Computed values

With r²SCAN, we obtain for orthorhombic Fe2O5Sr3 in Immm a bulk modulus of 110 GPa.
Calculations on hexagonal BaAl2O4 in P63 with r²SCAN yield a bulk modulus of 92 GPa.
With r²SCAN, we obtain for monoclinic C2LaLiN4 in P21/m a bulk modulus of 82 GPa.
With r2SCAN+U, we obtain for CuMn2(PO4)2 in P-1 a bulk modulus of 88 GPa.
With r²SCAN, we obtain for wurtzite LaN a bulk modulus of 89 GPa. In experiments on LaN (Fm-3m), the bulk modulus is 135.5 GPa (powder, high-pressure XRD).
With r²SCAN, we obtain for hexagonal Ba2NiSi3 in P-62m a bulk modulus of 53 GPa.
With r²SCAN, we obtain for hexagonal C6Ca in P63/mmc a bulk modulus of 170 GPa. Measurements on C6Ca (rhombohedral, R-3m) find a bulk modulus of 119 GPa (300 K, synchrotron x-ray diffraction in diamond-anvil cell).
Calculations on CuGaGeS4 in I-4 with r²SCAN yield a bulk modulus of 52 GPa.
Calculations on orthorhombic B4Mn2W in Immm with r²SCAN yield a bulk modulus of 274 GPa.
With r2SCAN+rVV10, we obtain for La4Pt3Te in P63/mmc a bulk modulus of 74 GPa.
With r²SCAN, we obtain for monoclinic Al3FeO8Sr2 in P21 a bulk modulus of 77 GPa.
With r2SCAN+rVV10, we obtain for tetragonal AgAlCd2Te4 in I-4 a bulk modulus of 46 GPa.